We ran PBEsol on monoclinic Pt3IrSi4 (space group Cm, #8) and found that its cell volume per atom is 14.6 Å³ per atom.
When Sc2O3 (space group R3m) (+2.4% uniaxial strain along [11-20]) is calculated with rigid-ion Morse (force field), the cell volume per atom is 12.7 Å³ per atom. In experiments on unstrained Sc2O3 (Ia-3), the volume is 11.92 Å³/atom (diffraction).
We ran PBE+D3(BJ) on tetragonal HfSiTe (space group P4/nmm, #129) (under uniaxial strain of -1.5% in the [110] direction) and found that its cell volume per atom is 20.9 Å³ per atom. When unstrained HfSiTe (P4/nmm) is measured, the volume is 21.84 Å³/atom (diffraction).
When tetragonal PbGeSi14 (space group P-4m2, #115) is calculated with PBEsol, the cell volume per atom is 21.1 Å³ per atom.
When monoclinic TiPdNi2Si4 (space group Pm, #6) is calculated with revPBE, the cell volume per atom is 14.1 Å³ per atom.
We ran PBE on AlN (space group Fm-3m) (-2% biaxial strain in the (001) plane) and found that its cell volume per atom is 8.2 Å³ per atom. Experiment gives unstrained AlN (P63mc) a volume of 10.43 Å³/atom (diffraction).
When orthorhombic SnGeO4 (space group Cmmm, #65) is calculated with PET-OMat-S+D3(BJ) (machine-learned potential), the cell volume per atom is 11.0 Å³ per atom.
We ran PET-OMat-S (machine-learned potential) on tetragonal Mo8N5 (space group P-4m2, #115) and found that its cell volume per atom is 11.6 Å³ per atom.
We ran MACE-MPA-0+D3(BJ) (machine-learned potential) on trigonal WSSe (space group P-3m1, #164) and found that its cell volume per atom is 19.3 Å³ per atom.
When omega-phase Ti is calculated with PBE, the cell volume per atom is 17.2 Å³ per atom. When Ti (P63/mmc) is measured, the volume is 17.66 Å³/atom (diffraction).
When zinc-blende InP is calculated with PBE, the cell volume per atom is 26.5 Å³ per atom. When it is measured, the volume is 25.03 Å³/atom (diffraction).
When monoclinic TaNb2CO2 (space group Cm, #8) (under uniaxial strain of +1% in the [010] direction) is calculated with PET-OMat-S (machine-learned potential), the cell volume per atom is 11.5 Å³ per atom.